DFT-LDA predicts that SnTiZrS6 (No. 146) has a ΔE_f of -1.16 eV per atom.
MACE-MPA-0 (machine-learned potential) gives Co2Rh2Ru3 (No. 166) a ΔE_f of 0.13 eV per atom.
revTPSS gives Sn8PtNi7 (No. 164) (remark: doubtful: it includes the strain energy of another functional's geometry) a ΔE_f of -0.34 eV per atom.
DFT (r2SCAN) predicts that AlCo3Ta2 (No. 65) has a ΔE_f of -0.18 eV per atom.
WC gives RuPt2Ni2Ga5 (P4mm) (remark: doubtful: it includes the strain energy of another functional's geometry) a ΔE_f of -0.44 eV per atom.
DFT-LDA predicts that MoO3 (Cmcm) has a ΔE_f of -2.07 eV per atom. Experiment gives MoO3 (orthorhombic MoO3 type, Pnma) a formation enthalpy of -180.3 kcal/mol (298 K).
vdW-DF-cx predicts that IrLa2Ba (No. 166) has a ΔE_f of -0.33 eV per atom.
PET-MAD-S 1.6 (machine-learned potential) gives Ga3In3AsP5 (No. 6) a ΔE_f of -0.33 eV per atom.
DFT (PBEsol) predicts that NbLu3O7 (No. 62) has a ΔE_f of -3.35 eV per atom.
DFT (PBEsol) gives Pb2Sn4CdHgTe8 (Fmmm) a ΔE_f of -0.27 eV per atom.
DFT (PBEsol) gives Co8Mn4Ge3Si (No. 166) a ΔE_f of -0.32 eV per atom.
rev-vdW-DF2 gives ordered MoSe1.5Te0.5 (No. 187) a ΔE_f of -0.55 eV per atom.
r2SCAN+SOC predicts that Ru3WCu2Ti2 (No. 99) has a ΔE_f of -0.11 eV per atom.
DFT (r2SCAN) gives AgCo3Al (No. 160) a ΔE_f of 0.11 eV per atom.
DFT (PBEsol) gives Mo2AgScO8 (No. 164) a ΔE_f of -2.09 eV per atom.
WC gives Hg3Pb4S6Se (No. 160) (remark: doubtful: it includes the strain energy of another functional's geometry) a ΔE_f of -0.31 eV per atom.
TM predicts that Co2FeGe (No. 123) (remark: doubtful: it includes the strain energy of another functional's geometry) has a ΔE_f of -0.25 eV per atom. When Co2FeGe (Fm-3m) is measured, the formation enthalpy is -46.39 kJ/mol (powder, 298 K, high-temperature direct synthesis calorimetry).
AM05 gives Sc5RuAu4 (P4/mmm) (remark: doubtful: it includes the strain energy of another functional's geometry) a ΔE_f of -0.79 eV per atom.
MACE-MPA-0 (machine-learned potential) predicts that Sn6Cu3Ag2Co (No. 156) has a ΔE_f of 0.00 eV per atom.
hybrid DFT (HSE06) gives GaAl5Ag9 (No. 146) a ΔE_f of 0.00 eV per atom.
PBEsol+D3(BJ) gives AlGa2P3 (No. 8) (Cm ordered phase, 50% dissimilar pairs) a ΔE_f of -0.39 eV per atom.
DFT (r2SCAN) gives Ga2B2P3Sb (No. 160) a ΔE_f of -0.16 eV per atom.
rev-vdW-DF2 predicts that IrPO2F6 (No. 65) has a ΔE_f of -1.45 eV per atom.
DFT-LDA predicts that Zn2MgCa3N2Sb2 (No. 6) (remark: doubtful: it includes the strain energy of another functional's geometry) has a ΔE_f of -0.76 eV per atom.